DFT results

Calculations on WZ InP with SCAN yield a stiffness matrix element C33 of 139.9 GPa and a stiffness matrix element C44 of 29.08 GPa.
Calculations on WPb2 (No. 180) with PBEsol yield a stiffness matrix element C33 of 209.3 GPa, a stiffness matrix element C44 of 37.02 GPa, a Poisson's ratio from the Hill-averaged bulk and shear moduli of 0.343, a longitudinal sound speed in the polycrystalline material of 3.239 km/s, a S-wave velocity of the polycrystalline material of 1.582 km/s and a Debye temperature from elastic constants of 189.8 K.
With PBEsol, we obtain for Y2O2Se (I4/mmm) a stiffness matrix element C33 of 155.5 GPa, a stiffness matrix element C44 of 8.01 GPa and a Poisson's ratio from the Hill-averaged bulk and shear moduli of 0.344.
With PBEsol, we obtain for InNaO (No. 123) a stiffness matrix element C33 of 234.1 GPa, a stiffness matrix element C44 of 37.57 GPa, a Poisson's ratio from the Hill-averaged bulk and shear moduli of 0.209, a longitudinal sound speed in the polycrystalline material of 4.482 km/s, a S-wave velocity of the polycrystalline material of 2.718 km/s and a Debye temperature from elastic constants of 350.6 K.
With LDA, we obtain for HgZn (P4/mmm) a stiffness matrix element C33 of 156.8 GPa, a stiffness matrix element C44 of 16.27 GPa, a Poisson's ratio from the Hill-averaged bulk and shear moduli of 0.450, a longitudinal sound speed in the polycrystalline material of 2.674 km/s, a S-wave velocity of the polycrystalline material of 0.808 km/s and a Debye temperature from elastic constants of 104.6 K.
Calculations on Be3CdO4 (No. 121) with PBE yield a stiffness matrix element C33 of 201.4 GPa, a stiffness matrix element C44 of 101.5 GPa, a Poisson's ratio from the Hill-averaged bulk and shear moduli of 0.295, a longitudinal sound speed in the polycrystalline material of 7.604 km/s, a S-wave velocity of the polycrystalline material of 4.100 km/s and a Debye temperature from elastic constants of 656.2 K.
With r²SCAN+rVV10, we obtain for tetragonal SnO a stiffness matrix element C33 of 41.67 GPa, a stiffness matrix element C44 of 33.04 GPa and a Poisson's ratio from the Hill-averaged bulk and shear moduli of 0.228.
Calculations on GaSc2N3 (No. 139) with r2SCAN yield a stiffness matrix element C33 of 369.0 GPa, a stiffness matrix element C44 of 164.6 GPa, a Poisson's ratio from the Hill-averaged bulk and shear moduli of 0.218, a longitudinal sound speed in the polycrystalline material of 8.910 km/s, a S-wave velocity of the polycrystalline material of 5.349 km/s and a Debye temperature from elastic constants of 794.5 K.
With PBEsol, we obtain for In2NAs (P-4m2) a stiffness matrix element C33 of 103.6 GPa, a stiffness matrix element C44 of 33.93 GPa, a Poisson's ratio from the Hill-averaged bulk and shear moduli of 0.357, a calculated Vickers hardness (empirical relation) of 3.953 GPa, a longitudinal sound speed in the polycrystalline material of 4.340 km/s and a S-wave velocity of the polycrystalline material of 2.046 km/s.
Calculations on β-GaSe (No. 194) with PBE+D3(BJ) yield a stiffness matrix element C33 of 38.56 GPa, a stiffness matrix element C44 of 9.29 GPa and a Poisson's ratio from the Hill-averaged bulk and shear moduli of 0.251.
Calculations on Sr2ZrSnO6 (P4/mmm) (at 8 GPa) with LDA yield a stiffness matrix element C33 of 426.7 GPa, a stiffness matrix element C44 of 83.52 GPa, a Poisson's ratio from the Hill-averaged bulk and shear moduli of 0.279, a longitudinal sound speed in the polycrystalline material of 7.551 km/s, a S-wave velocity of the polycrystalline material of 4.183 km/s and a Debye temperature from elastic constants of 591.6 K.
Calculations on Sr4Hf3O10 (No. 139) with PBE yield a stiffness matrix element C33 of 265.3 GPa, a stiffness matrix element C44 of 68.16 GPa, a Poisson's ratio from the Hill-averaged bulk and shear moduli of 0.253, a longitudinal sound speed in the polycrystalline material of 6.017 km/s, a S-wave velocity of the polycrystalline material of 3.460 km/s and a Debye temperature from elastic constants of 465.8 K.
With PBEsol, we obtain for ordered Ga0.75Al0.25P (No. 115) a stiffness matrix element C33 of 132.8 GPa, a stiffness matrix element C44 of 64.91 GPa, a Poisson's ratio from the Hill-averaged bulk and shear moduli of 0.250, a calculated Vickers hardness (empirical relation) of 7.728 GPa, a longitudinal sound speed in the polycrystalline material of 6.441 km/s and a S-wave velocity of the polycrystalline material of 3.719 km/s.
With LDA, we obtain for MgCdSe2 (P3m1) a stiffness matrix element C33 of 80.96 GPa and a stiffness matrix element C44 of 13.20 GPa.
With PBE, we obtain for InBP2 (P-4m2) a stiffness matrix element C33 of 192.3 GPa, a stiffness matrix element C44 of 66.97 GPa, a Poisson's ratio from the Hill-averaged bulk and shear moduli of 0.253, a calculated Vickers hardness (empirical relation) of 8.275 GPa, a longitudinal sound speed in the polycrystalline material of 6.205 km/s and a S-wave velocity of the polycrystalline material of 3.566 km/s.
Calculations on γ-InSe (No. 160) with PBE+D3(BJ) yield a stiffness matrix element C33 of 34.58 GPa and a stiffness matrix element C44 of 10.48 GPa. In experiments on it, the C33 is 36 GPa.